Simulation summary

Formula	Space group	Theory	Volume [Å^3/atom]	observed
dinickel boride	#140	r2SCAN	8.5	volume 8.82 Å³/atom (diffraction)
AlAg2BO4	#82	r2SCAN	10.9	-
chalcopyrite SnBeAs2	#122	r2SCAN	22.2	-
GaMnLa2O6	#14	r²SCAN+U	12.1	-
IrMgBa3O6	#167	r2SCAN	15.4	-
Sr2SnF8	C2/m	r2SCAN	15.8	-
GdNi2P2	I4/mmm	r2SCAN	14.1	-
Cu2CaO2	#141	r2SCAN	13.1	-
Ca3Se2S	#71	r²SCAN+rVV10	24.8	-
LuTe3	Cmcm	r²SCAN+rVV10	29.1	-
MoSr2O5	#1	r2SCAN	16.4	-
MgNH	P6/m	r2SCAN	11.8	volume 11.87 Å³/atom (300 K, diffraction)